DFT results

[SevenNet-0 (machine-learned potential)] HfMoCo2Si2 in Pmc21: volume = 14 Å^3/atom
[rev-vdW-DF2] trigonal InAlSeTe in P3m1: calculated bandgap = 0.3 eV
[PET-OMat-S (machine-learned potential)] HgZnTe2 in P3m1: ΔEf = -0.3 eV atom⁻¹
[MACE-MPA-0 (machine-learned potential)] tetragonal CuSe in P4/nmm (remark: doubtful: it includes the strain energy of another functional's geometry): energy relative to the P63/mmc phase = 61.73 meV per atom
[MACE-MPA-0 (machine-learned potential)] tetragonal NbAl3 in I4/mmm: ΔEf = -0.4 eV atom⁻¹
[TPSS] monoclinic As2Sb2SeTe5 in Pm: direction-averaged hole mass mh (harmonic mean) = 0.115 m0
[PET-OMat-S (machine-learned potential)] hexagonal Mg2Ni, -1% [0001] uniaxial strain: volume = 17 Å^3/atom [experimental value: unstrained Mg2Ni (P6222): volume = 17.25 Å³/atom (diffraction)]
[PBE+D3(BJ)] KBiO2 in R-3m (remark: without LO-TO splitting): highest phonon wavenumber at q = 0 (without LO–TO splitting) = 395 cm⁻¹